DFT results

When OsAsTe in P2_1/c, no. 14 is calculated with r2SCAN, of the electrons alone, at long wavelengths, the refr. index is 4.026 and the Δn is 0.387.
When TlTaBr5Cl3 in P1, no. 1 is calculated with r2SCAN+rVV10, the average volume per atom is 29 Å^3/atom.
When Hf(TeO3)2 in P3, no. 143 is calculated with DFT-LDA, the net magnetic moment μ is 0.0 μB per atom.
When Sr6Si2C in I4/m, no. 87 is calculated with r²SCAN, the net magnetic moment μ is 0.0 μB per atom.
When DyMg5CuAg3 in R3m, no. 160 is calculated with r²SCAN, the average volume per atom is 19 Å^3/atom.
When Lu2IrHg in P4/mmm, no. 123 is calculated with r²SCAN, the average volume per atom is 21 Å^3/atom.
We ran HSE on MgGa2O4 in R-3m and found that its average volume per atom is 11 Å^3/atom.
We ran r2SCAN+rVV10 on CsAgZnTe2 in Cmme, no. 67 and found that its ΔEf is -0.7 eV/atom.
We ran a calculation of effective masses (r2SCAN on HSE06's structure, without spin-orbit coupling) on hexagonal LiZnSb and found that its average hole effective mass is 0.21 m₀, its electron density-of-states effective mass is 0.38 m₀, its minimum directional electron effective mass is 0.15 m₀, its effective electron mass mn* in the direction of largest mass is 1.06 m₀, its interband spacing to the next-higher band at the electron band edge is 0.50 eV and its hole DOS mass is 0.44 m₀.
We ran r2SCAN+rVV10 on BaPdS2 in Cmcm, no. 63 and found that its frequency of the softest optical mode at the Brillouin-zone center is 56 1/cm, its highest Γ-point phonon frequency including LO–TO splitting is 341 1/cm and its average frequency ω_avg of the polar lattice vibrations is 65 1/cm.
When LiSnCl3 in R-3, no. 148 is calculated with GGA-PBE, the average volume per atom is 26 Å^3/atom.
We ran r2SCAN+rVV10 on LiGaCl4 in I-4 and found that its maximum thickness-extensional electromechanical coupling k_t² is 2.0 %, its maximum longitudinal piezoelectric strain coefficient is 9.4 pC/N, its maximum longitudinal piezoelectric constant e33 is 0.13 C m⁻², its maximum effective transverse piezoelectric coefficient e31,f is 0.14 C m⁻², its highest longitudinal piezoelectric g constant is 244.2 mV m/N and its maximum energy harvesting figure of merit e31,f²/ε is 0.5 GPa.
We ran HSE on LaTaON2 in I2_12_12_1, no. 24 and found that its calculated direct band gap is 2.05 eV. When LaTaON2 (alloy, Imma) is measured, the band gap is 2.0 eV (optical measurement).
We ran r2SCAN+rVV10 on Cs2PtI6 in I4mm and found that its calculated band-gap energy is 0.4 eV. Experiment gives Cs2PtI6 (Fm-3m) an optical gap of 1.3 eV (powder, UV-vis-NIR with integrating sphere).
We ran HSE on CsSnTaS5 in P1, no. 1 and found that its calculated band-gap energy is 2.4 eV.
When K3Y(BO3)2 in Pnnm, no. 58 is calculated with r²SCAN, the average volume per atom is 15 Å^3/atom.